Computed values

Calculations on a (0001)-oriented K<sub>3</sub>P surface (space group P6<sub>3</sub>/mmc, #194) (14.6 Å film) with DFT-LDA yield an E<sub>vac</sub> − E<sub>CBM</sub> of 2.01 eV. With SCAN, we obtain for Cd substituting for Li (11-fold site) in Li2Si (space group R-3m) (1 in 16) a density of electronic states g(E) within roughly 0.4 eV on either side of the Fermi level of 0.189 states/eV per atom. In the lab, CdH2O2 (P-3m1) shows a band gap of 4.45 eV (nanostructure, 40 nm, optical absorption). With rev-vdW-DF2, we obtain for CdH<sub>2</sub>O<sub>2</sub> (space group P-3m1, #164) a calculated largest energy gap near the Fermi level of 1.611 eV and a calculated HOMO-LUMO energy gap ΔE<sub>HL</sub> of 1.611 eV. Calculations on a (111)-oriented diamond cubic Si surface (15.8 Å film, hydrogen-capped) with HSEsol yield an E<sub>vac</sub> − E<sub>VBM</sub> of 5.14 eV. Calculations on the (11-20) surface of CdZnO2 (space group P3m1) (6.9 Å film) with DFT (PBE) yield an E<sub>vac</sub> − E<sub>CBM</sub> of 4.90 eV. With PET-OMat-S (machine-learned potential), we obtain for S substituting for As (site 4 of 5) in Al7P2As5 (space group R3m) (1 in 15) a substitutional energy of -0.32 eV. Measurements on bulk Sb2SeTe2 (R-3m) find a band gap of 0.34 eV (296 K, optical transmission). Calculations on a free-standing 2D crystal of tetradymite-type Sb<sub>2</sub>SeTe<sub>2</sub> (1 layer) with HSE06+D3(BJ) yield a calculated energy band gap of 0.99 eV. Calculations on Ni3Cu2Ag3Sn4 (space group P2/m) with DFT (PBE) yield a Cu–neighbour distance averaged over the 12 closest atoms of 2.854 angstrom. When CdTe (F-43m) is measured, the electron affinity is 4.5 eV (300 K). With DFT (PBEsol), we obtain for a (110)-oriented cubic CdTe surface (6.9 Å film) an E<sub>vac</sub> − E<sub>CBM</sub> of 3.74 eV. With DFT (r2SCAN), we obtain for Ge replacing Si in NbSiAs (space group P4/nmm, #129) (1 in 8) a substitutional energy of 0.44 eV. In the lab, InN (P63mc) shows an electron affinity of 5.8 eV. With RPBE, we obtain for a (10-10)-oriented wurtzite InN surface (space group P6<sub>3</sub>mc, #186) (12.4 Å film) an E<sub>vac</sub> − E<sub>CBM</sub> of 4.73 eV. With r²SCAN+rVV10, we obtain for ThRu2Ge2 (space group I4/mmm) a density of electronic states g(E) within roughly 0.2 eV on either side of the Fermi level of 0.439 states/eV per atom.